Ti2CN [Pmmn] by GGA-PBEsol -> atomic volume 10 Å^3/atom
ordered W0.5Mo0.5Te2 [Cm] by rVV10 -> atomic volume 27 Å^3/atom
Ba2ZrSnO6 [P4/mmm] by SevenNet-0 (machine-learned potential) -> atomic volume 15 Å^3/atom
HfMo2Nb2C5 [Imm2] by PW91 -> atomic volume 11 Å^3/atom
MgZnSSe [P3m1] by SevenNet-l3i5+D3(BJ) (machine-learned potential) -> atomic volume 23 Å^3/atom
rock-salt BaTe by GGA-PBE -> atomic volume 44 Å^3/atom [expt.: volume 42.62 Å³/atom (diffraction)]
HfTiN [Cmmm] by GGA-PBEsol -> atomic volume 14 Å^3/atom
TaWMo [P3m1] by GGA-PBE -> atomic volume 17 Å^3/atom
Nb4S3Se4Te [Cm] by r2SCAN+D3(BJ) -> atomic volume 22 Å^3/atom
layered alpha-LiAlO2 by rigid-ion Morse (force field) -> atomic volume 8 Å^3/atom [expt.: LiAlO2 (P41212): volume 10.52 Å³/atom (diffraction)]
InGaAlPAs2 [Pm] by PET-MAD-S 1.6 (machine-learned potential) -> atomic volume 24 Å^3/atom
CsRbPtI6 [F-43m] by PET-MAD-S 1.6 (machine-learned potential) -> atomic volume 41 Å^3/atom
ScGaIn2O6 [R3] by SevenNet-0 (machine-learned potential) -> atomic volume 13 Å^3/atom
AlIn3P4 [P-43m] by GGA-PBEsol -> atomic volume 24 Å^3/atom
InSbSe3 [C2/m] by PBE+D3(BJ) -> atomic volume 26 Å^3/atom
Hg2SiO4 [Fddd] by LDA -> atomic volume 13 Å^3/atom
Li2MnCoAs2 [P-4m2] by MACE-MPA-0 (machine-learned potential) -> atomic volume 15 Å^3/atom
Ti2AlAs [Imm2] by MACE-MPA-0 (machine-learned potential) -> atomic volume 16 Å^3/atom
fluorite-type Al2Cu [Fm-3m] by GGA-PBEsol -> atomic volume 16 Å^3/atom [expt.: Al2Cu (I4/mcm): volume 14.96 Å³/atom (diffraction)]
ZrTa [Cmmm] by EAM (force field) -> atomic volume 20 Å^3/atom
ordered PtGe0.5Si0.5 [P21/m] by GGA-PBEsol -> atomic volume 16 Å^3/atom
C54 TiGe2 [Fddd] by GGA-PBE -> atomic volume 16 Å^3/atom [expt.: volume 15.97 Å³/atom (diffraction)]
B1 CaSe by SevenNet-l3i5+D3(BJ) (machine-learned potential) -> atomic volume 25 Å^3/atom
Cd4Te3Se [P-43m] by bond-order (force field) -> atomic volume 32 Å^3/atom
antifluorite Mg2Sn by SevenNet-0 (machine-learned potential) -> atomic volume 26 Å^3/atom [expt.: volume 25.80 Å³/atom (diffraction)]
ordered InAs0.75P0.25 [P-43m] by MACE-MPA-0 (machine-learned potential) -> atomic volume 29 Å^3/atom
AgAlCl4 [C2/m] by PBE+D3(BJ) -> atomic volume 23 Å^3/atom
AlGaO3 [R3c] by MACE-MPA-0 (machine-learned potential) -> atomic volume 9 Å^3/atom
rutile VO2 by GGA-PBEsol -> atomic volume 10 Å^3/atom [expt.: volume 9.77 Å³/atom (diffraction)]
LiCuZr4Sb6 [I-42m] by PET-OMAD-S (machine-learned potential) -> atomic volume 22 Å^3/atom
GeSi5 [C2/m] by GFN1-xTB (tight binding) -> atomic volume 22 Å^3/atom
CsSnIBr2 perovskite [P4/mmm] by rSCAN -> atomic volume 43 Å^3/atom